Calculated properties

* MgLuNS [P4/mmm], on the lattice of MgScNS: DFT-HSE06 computed energy gap 1.49 eV
* Ag3NbS4 [P-43m]: DFT-PBEsol (remark: doubtful) conduction-band effective mass 1.34 m_e
* AuPt2Zn [P4/mmm]: DFT-HSE06 Debye temperature Θ_D from the average sound velocity 241.1 K
* Sr2PbGeO4 [Pmm2]: DFT-r2SCAN mean Pb–neighbor distance (2 nearest neighbors) 2.084 Å
* TaNi2Ga [P4/mmm]: PBEsol+DMFT long-time d-shell moment in the paramagnet (maximum over sites) 0.076 μ_B, maximum instantaneous local moment of a d shell 1.017 μ_B, m*/m_band 1.192
* Y2RuNiZn [Imm2]: r2SCAN+rVV10 atomic volume 18.8 A^3/atom
* rutile germanium dioxide [P42/mnm], -0.75% equibiaxial strain in (110): optB88-vdW atomic volume 9.8 A^3/atom; vs lab value: unstrained GeO2 (P42/mnm): volume 9.22 Å³/atom (diffraction)
* MgHg2ZnTe4 [P-4m2], on the lattice of CdHg2ZnTe4: DFT-r2SCAN (remark: without LO-TO splitting) top zone-centre optical mode 267 cm-1
* ordered MgS0.25Te0.75 [Cm], -1% equibiaxial strain in (001): DFT-r2SCAN min. optical phonon freq. at Γ (imag. as negative) 43.41 cm-1, ⟨ε_∞⟩ 4.778, n_∞ (orientational average) 2.186
* tetragonal lanthanum niobate: DFT-r2SCAN elastic stiffness c11 195.3 GPa, elastic stiffness c12 122.1 GPa, elastic stiffness c13 72.70 GPa, elastic stiffness c33 166.2 GPa, elastic stiffness c44 36.63 GPa
* ScPdPtSn [F-43m]: DFT-HSE06 atomic volume 17.5 A^3/atom
* YScIn2N4 [I-4m2]: SevenNet-l3i5 (machine-learned potential) B_0 166 GPa
* NiLuZn [P-62m]: SevenNet-l3i5 (machine-learned potential) formation energy per atom -0.35 eV/atom
* Sr2AgZn [Amm2]: rVV10 (remark: doubtful: it includes the strain energy of another functional's geometry) formation energy per atom -0.30 eV/atom
* Zr6RhNi [Pm-3]: DFT-PBEsol density of states within about 0.2 eV of the Fermi energy 1.197 states/eV per atom, elastic stiffness c11 184.2 GPa, elastic stiffness c12 95.81 GPa, elastic stiffness c44 -3.64 GPa
* Sr2Ru4Ge2AsP [Amm2], +2% equibiaxial strain in (100): DFT-PBEsol min. optical phonon freq. at Γ (imag. as negative) 102.4 cm-1
* Nb2MoZn [P4/mmm], uniaxial strain ε = -0.75% along [110]: rSCAN (remark: doubtful) average band velocity magnitude at E_F 4.180 10⁵ m/s
* D022 hafnium trialuminide: DFT-r2SCAN min. optical phonon freq. at Γ (imag. as negative) 134.4 cm-1
* SrCaMgPAs [Cmc21], at 1.5 GPa: MACE-MPA-0 (machine-learned potential) atomic volume 25.0 A^3/atom
* MgCd2Te3 [Cmc21], uniaxial strain ε = -1.5% along [001]: DFT-HSE06 computed E_g (direct) 2.162 eV
* TaAuZn4 [P6/mmm]: DFT-r2SCAN ρ_calc 11.67 g/cm³, average nearest-neighbor distance 2.576 Å, unit-cell edge length a 4.226 Å, lattice constant c 5.880 Å, average Ta-site bond length (14 nearest neighbors) 2.835 Å
* Mg4IrCu [I422]: DFT-PBEsol formation energy per atom -0.24 eV/atom
* InSe [C2/m]: rVV10 highest Γ-point phonon frequency of the simulation cell 213.7 cm-1
* VIr [I41/amd], using the TaIr cell parameters: HISS computed energy gap 0.00 eV
* Mg2CdZnO4 [Cm]: HISS computed E_g (direct) 3.825 eV
* IrCuAl2 [Fm-3m]: MACE-MPA-0 (machine-learned potential) atomic volume 13.4 A^3/atom
* SrZn2AgGa [I4mm], using the SrZn2InGa cell parameters: DFT-PBEsol computed energy gap 0.00 eV
* zinc orthovanadate [P-1]: CHGNet 0.3.0 (machine-learned potential) B_0 41 GPa; vs lab value: Zn3V2O8 (kagome staircase): bulk modulus 120 GPa (powder, 298 K, XRD compression)
* HfPt3S8 [P-3m1], +1.5% equibiaxial strain in (0001): rVV10 computed E_g (direct) 0.901 eV
* CsZnCuSe2 [Cmme]: DFT-HSE06 formation energy per atom -0.88 eV/atom
* copper(I) tetracyanoborate [P-43m]: PET-OMAD-S (machine-learned potential) atomic volume 15.5 A^3/atom
* Li2MgHgF6 [R3]: GW (G₀W₀@PBEsol) computed energy gap 5.97 eV